Calculations on paraelectric lithium tantalate with DFT-HSE06 yield a volume per atom of 10.6 Å3/atom. When LiTaO3 (R3c) is measured, the volume is 10.56 Å³/atom (diffraction).
Calculations on Ti2PSb (P63/mmc) (-1% uniaxial strain along [11-20]) with optB88-vdW yield a volume per atom of 18.3 Å3/atom.
With DFT-PBEsol, we obtain for tetragonal Zr3Co2Cu (P4/mmm) ((001) plane strained biaxially by -0.5%) a volume per atom of 15.8 Å3/atom.
Calculations on cubic RhZn7 (Fm-3m) with DFT-PBEsol yield a volume per atom of 13.6 Å3/atom.
Calculations on cotunnite-type stannous chloride (Pnma) (starting from the orthorhombic Pnma phase) with r²SCAN+rVV10 yield a volume per atom of 26.1 Å3/atom. When it is measured, the volume is 26.49 Å³/atom (diffraction).
Calculations on triclinic Cu3As2O8 (P-1) (-1.5% strain applied along the [100] axis) with DFT-HSE06 (remark: not the ground state) yield a volume per atom of 12.2 Å3/atom. Experimentally, unstrained Cu3As2O8 (P21/c) has a volume of 11.85 Å³/atom (diffraction).
With DFT-r2SCAN, we obtain for trigonal RuIr6Ag3 (P3m1) a volume per atom of 15.0 Å3/atom.
With r²SCAN+rVV10, we obtain for orthorhombic Os4O5 (Cmcm) a volume per atom of 12.0 Å3/atom.
Calculations on trigonal RbCuAlF6 (P312) with SevenNet-l3i5 (machine-learned potential) yield a volume per atom of 16.2 Å3/atom.
With DFT-r2SCAN, we obtain for Fr3RbK2Bi2 (P3m1) a volume per atom of 54.3 Å3/atom.
With PET-MAD-S 1.6 (machine-learned potential), we obtain for monoclinic Fr3CuAg2Sb2 (C2/m) a volume per atom of 38.0 Å3/atom.
Calculations on α-cristobalite germanium dioxide (P4_12_12) (-2% strain applied along the [100] axis) with DFT-HSE06 yield a volume per atom of 15.4 Å3/atom. As measured, unstrained GeO2 (P42/mnm) has a volume of 9.26 Å³/atom (diffraction).
Calculations on tetragonal Zr5In2Sn (I4/mmm) with DFT-PBEsol yield a volume per atom of 21.4 Å3/atom.
Calculations on monoclinic AlBPSb (Pm) ((001) plane strained biaxially by -2%) with PET-OMAD-S (machine-learned potential) yield a volume per atom of 18.4 Å3/atom.
Calculations on tetragonal Ti2Fe3Al (P4/mmm) with WC yield a volume per atom of 12.2 Å3/atom.
Calculations on Na4SrCS (P-6m2) with DFT-PBEsol yield a volume per atom of 23.3 Å3/atom.
Calculations on monoclinic LuCuSSe (C2/m) with DFT-r2SCAN yield a volume per atom of 21.1 Å3/atom.
Calculations on CoAgCu6 (Pmm2) with DFT-HSE06 yield a volume per atom of 12.9 Å3/atom.
Calculations on hexagonal ZnAuSb (P6_3mc) with DFT-r2SCAN yield a volume per atom of 21.8 Å3/atom.
Calculations on SnTe (Pm-3m) (at 4 GPa) with DFT-PBEsol yield a volume per atom of 25.9 Å3/atom. When SnTe (Fm-3m) at ambient pressure is measured, the volume is 31.45 Å³/atom (diffraction).
With DFT-PBEsol, we obtain for rhombohedral CaSiH6 (R-3) a volume per atom of 8.8 Å3/atom.
With DFT (LDA), we obtain for rhombohedral HgZn4Te5 (R3m) a volume per atom of 28.6 Å3/atom.
With DFT-PBEsol, we obtain for monoclinic FePd2Ni (P2/m) a volume per atom of 13.1 Å3/atom.
Calculations on HfZr3Co4Pt4In4 (P-43m) with MACE-MPA-0 (machine-learned potential) yield a volume per atom of 17.0 Å3/atom.
Calculations on tetragonal Pt2Pd8MgInGe2 (I4/mmm) ((001) plane strained biaxially by +3.6%) with DFT-PBEsol yield a volume per atom of 16.1 Å3/atom.
With MACE-MPA-0 (machine-learned potential), we obtain for RuCu3Al8 (C222) a volume per atom of 15.1 Å3/atom.
Calculations on trigonal RbLiPtF6 (P-31m) with DFT-r2SCAN yield a volume per atom of 15.0 Å3/atom.
With DFT-r2SCAN, we obtain for cubic potassium hexahydridosilicate (Fm-3m) a volume per atom of 12.9 Å3/atom.
Calculations on tetragonal Co2Al3 (I4/mmm) (external pressure of 3 GPa) with DFT-PBEsol yield a volume per atom of 11.9 Å3/atom.
With DFT-PBEsol, we obtain for tetragonal MnNi2As (P4/mmm) a volume per atom of 11.6 Å3/atom.
Calculations on CClSb (I4mm) (at 1.5 GPa) with PBEsol+D3(BJ) yield a volume per atom of 27.0 Å3/atom.
Calculations on hexagonal indium selenide bromide (P6_3mc) with PBEsol+D3 yield a volume per atom of 27.0 Å3/atom.